Simulation summary

According to HSE06@PBE, MgO [Pm-3n, no. 223] has a computed widest DOS gap near the Fermi level E_F of 4.437 eV and a computed occupied-unoccupied gap of 4.437 eV. In experiments on MgO (Fm-3m), the band gap is 7.8 eV (direct).
According to rigid-ion Morse (force field), SnGeSi4O12 [C2] has a Hill shear modulus of 23.35 GPa, an isotropic Young's modulus in the Voigt–Reuss–Hill (VRH) scheme of 55.55 GPa, a frequency of the highest optical mode at Γ in the computed cell of 1039 cm^-1, a formation energy referenced to the C2 phases of GeSi2O6 and SnSi2O6 of 6.655 meV atom⁻¹, a ν_H of 0.190 and a polycrystalline P-wave velocity of 4.362 km s⁻¹.
At the PBE level, Pb5S4Se [C2/m, no. 12] (remark: without LO-TO splitting) shows a highest optical phonon frequency at Γ of 210 cm^-1.
According to PBEsol, a Ga substitutional on Si (site 1 of 2) in SnGe3Si2N8 [Pm, no. 6] (1 in every 4 substituted) has an energy of substitution of 2.9 eV.
At the PBE level, a Hf substitutional on Nb in WC-type NbN (1 in every 18 substituted) (remark: doubtful) shows a density of states within about 0.4 eV of the Fermi energy of 0.186 states/eV per atom.
According to PBE, the TaNbN2(11-20) surface [P-6m2, no. 187] (d_slab = 8.9 Å) has an average distance from each atom to its closest neighbor of 2.118 Å, an extent of the slab's atomic coordinates along the surface normal of 7.407 Å and a minimum atomic pair distance r_min of 2.017 Å.
According to LDA, a Cl substitutional on S in TiSeS [P-3m1, no. 164] (1 in every 8 substituted) (remark: doubtful) has a density of states within about 0.4 eV of the Fermi energy of 0.363 states/eV per atom.
At the PBE level, the (001) surface of TiTe2 [Fd-3m] (8.1 Å film) shows a work function Φ of 4.9 eV. Measurements on TiTe2 (1T-CdI2 type, P-3m1) find a work function of 5.5 eV ((001) face, very-low-energy electron diffraction).
At the LDA level, a neutral In-site vacancy in In2MnFeO6 [P-6m2, no. 187] (30-atom host supercell) shows a density of states within about 0.4 eV of the Fermi energy of 0.256 states/eV per atom, a spin polarisation near the Fermi level of 21.22 %, a total spin moment m_s of the cell of 21.97 Bohr magnetons and a largest local magnetic moment (spin contribution) of 3.556 Bohr magnetons.
At the PET-MAD-S 1.6 (machine-learned potential) level, the Ti3CN2(10-10) surface [P-3m1, no. 164] (d_slab = 5.2 Å) shows a surface energy per unit area of 3.4 J m⁻².
At the PBEsol level, AlBSb2 [R3m, no. 160] shows an a-axis lattice constant of 4.001 Å and a cell length c of 20.30 Å.
According to PBEsol, CsRbCl2 [P4/mmm, no. 123] has a frequency of the highest optical mode at Γ in the computed cell of 128.4 cm^-1 and a formation energy referenced to the Fm-3m phases of CsCl and RbCl of 11.14 meV atom⁻¹.
At the r²SCAN level, a neutral Ta-site vacancy in TaSbO5 [C2/m, no. 12] (28-atom host supercell) shows a largest local magnetic moment (spin contribution) of 0.897 Bohr magnetons.
At the HSE06@PBE level, the Ba2CdAs2(100) surface [Cmc2_1, no. 36] (d_slab = 4.6 Å) shows an E_vac − E_CBM of 1.4 eV.
At the r²SCANh level, Na2Cu4S3 [C2/m, no. 12] shows a computed widest DOS gap near the Fermi level E_F of 0.755 eV and a computed occupied-unoccupied gap of 0.755 eV.
At the PBEsol level, the cubic GaAs(110) surface (d_slab = 12.2 Å) shows a VBM depth below vacuum of 4.9 eV. Experimentally, the (110) surface of GaAs (F-43m) has an ionisation energy of 5.48 eV (single crystal, (110) face, 1x1 surface).